Calculated properties

At the LDA level, the Co-Rh-Al compound CoRh15Al16 [No. 225] shows a DOS near E_F (about ±0.4 eV) of 0.355 states/eV per atom.

At the PBEsol level, a neutral Sn_Si center (site 5 of 6) in SnSi3C2Ge2 [No. 6] (relative to the pure elements, supercell of 32 atoms) shows a formation energy of 1.00 eV.

According to r2SCAN+rVV10, a Pd_Ni center in rubidium cobalt nickel sulfide Rb2Co2NiS4 [No. 69] (1 in every 4 substituted) (remark: doubtful: it includes the strain energy of another functional's geometry) has a ΔE_sub of 0.20 eV.

According to r2SCAN+SOC, Pd2AgSb [Fm-3m] has a mean atomic volume of 17.1 A^3/atom.

Experiment gives bulk TlBr (Pm-3m) a smallest direct gap of 3.05 eV (optical). According to sX-LDA, the (11-20) surface plane of thallium(I) bromide [No. 194] (11.2 Å slab) has a calculated min. direct gap of 2.672 eV.

At the MACE-MPA-0 (machine-learned potential) level, Zn4Mg2S5Se [No. 1] shows a mean atomic volume of 21.8 A^3/atom.

According to N12, Ge substituting for P (site 1 of 2) in Ga3PAsSb [P3m1] (1 in 8) has a ΔE_sub of 0.79 eV.

At the HSE06 level, the (100) surface plane of Fe-Pt compound FePt4 [No. 87] (9.2 Å slab) (remark: doubtful: it includes the strain energy of another functional's geometry) shows an E_surf of 2.18 J m⁻².

According to HSE06, a neutral Hf_i center in hafnium zinc carbide Hf2ZnC [No. 11] (relative to the pure elements, supercell of 32 atoms) (remark: doubtful: it includes the strain energy of another functional's geometry) has a formation energy of 2.91 eV.

At the PET-MAD-S 1.6 (machine-learned potential) level, Li2RaGeSe4 [I-42m] shows a mean atomic volume of 27.4 A^3/atom.

At the MS1 level, a Cl_Se center (5-fold site) in SnRbSe2S [No. 2] (1 in every 12 substituted) (remark: doubtful: it includes the strain energy of another functional's geometry) shows a ΔE_sub of 0.07 eV.

At the MACE-MPA-0 (machine-learned potential) level, a neutral V_In center (next to 6 In, 1 Ni and 7 Rh) in Rh-Ni-In compound Rh5NiIn6 [No. 10] (relative to the pure elements, supercell of 24 atoms) (remark: doubtful) shows a formation energy of 2.00 eV.

According to PBEsol, a Fe_V center in V-Rh compound VRh3 [No. 221] (1 in every 8 substituted) has a lattice parameter along the a axis of 3.755 angstrom, an average nearest-neighbor distance at the 12-coordinate dopant site of 2.667 angstrom and a change in average atomic volume of -0.051 %.

At the PBEsol level, a free-standing 2D crystal of Sn4SSe7 [No. 8] (1 layer thick) (remark: doubtful) shows an ionization energy of 6.02 eV.

According to r²SCAN, the (110) surface plane of Sc6As2S [No. 12] (3.5 Å slab) has an E_surf of 1.43 J m⁻².

At the PBEsol+D3(BJ) level, Cl substituting for Se (next to 3 Cd and 1 Hg) in Cd3HgSe2Te2 [Pm] (1 in 8) (remark: doubtful: it includes the strain energy of another functional's geometry) shows a ΔE_sub of 0.13 eV.

At the MACE-MPA-0 (machine-learned potential) level, a neutral V_As center in IrAsTe [No. 198] (relative to the pure elements, supercell of 48 atoms) shows a formation energy of 3.38 eV.

At the r²SCAN level, the cadmium platinum silicide CdPtSi [No. 62] shows an enthalpy of formation of -0.40 eV per atom.

At the rMS-RPBEl level, a free-standing 2D crystal of SnZrS3Se [No. 31] (number of layers: 5) (remark: doubtful) shows an ionization energy of 6.13 eV.

At the PET-OMAD-S (machine-learned potential) level, the Pt-Cu compound Pt7Cu4 [No. 2] (remark: without LO-TO splitting) shows a highest-frequency Γ mode without LO–TO splitting of 208 cm⁻¹.

At the HSE06 level, the V-Cu compound VCu2 [No. 191] shows a DOS near E_F (about ±0.2 eV) of 0.216 states/eV per atom and a mean magnitude of the group velocity on the Fermi surface of 5.358 10⁵ m/s.

At the PBEsol level, Zn substituting for Cd in CdAlSbTe [R3m] (1 in 7) shows a calculated max. energy gap near E_F of 1.020 eV and a calculated HOMO-LUMO gap of 1.020 eV.

According to rVV10, Ge substituting for S in cinnabar (HgS) [P3221] (1 in 12) has a calculated HOMO-LUMO gap of 0.358 eV.

At the PBEsol level, the (010) surface plane of platinum boride Pt2B [No. 70] (4.3 Å slab) shows an E_surf of 1.83 J m⁻².

According to DD-r2SCANH, a Te_Se center in Cd3MgS2Se2 [No. 38] (1 in every 8 substituted) has a calculated max. energy gap near E_F of 2.465 eV and a calculated HOMO-LUMO gap of 2.465 eV.

According to HSE06, the sodium lithium cobalt hydride Na2LiCoH6 [No. 225] has a mean atomic volume of 8.6 A^3/atom.

According to HISS, the (100) surface of CsRbPdSe2 [Imm2] (7.6 Å film) (remark: doubtful: it includes the strain energy of another functional's geometry) has an E_surf of 0.56 J m⁻².

According to PBEsol, HgAgCuSiS4 [No. 82] has a bulk elastic modulus of 76 GPa.

According to GLLB-SC, a free-standing 2D crystal of cadmium(II) chloride [No. 166] (1 layer thick) has a directionally averaged hole effective mass (harmonic mean) of 1.230 m₀.

At the HSE06 level, a slab cut parallel to the (110) plane of Sc-Pt-Ag-In compound ScPtAgIn (around 12 Å in thickness) (remark: doubtful) shows a DOS near E_F (about ±0.2 eV) of 0.354 states/eV per atom.

At the DD-PBE0 level, the rubidium potassium magnesium hydride RbKMgH4 [No. 107] shows a calculated max. energy gap near E_F of 5.717 eV and a calculated HOMO-LUMO gap of 5.717 eV.

As measured, Nb (Im-3m) has a mean surface energy of 2.1 J/m² (high temperature, printed temperature unit doubtful). At the PBEsol level, the (001) surface plane of niobium metal [No. 66] (14.4 Å slab) shows an E_surf of 2.03 J m⁻².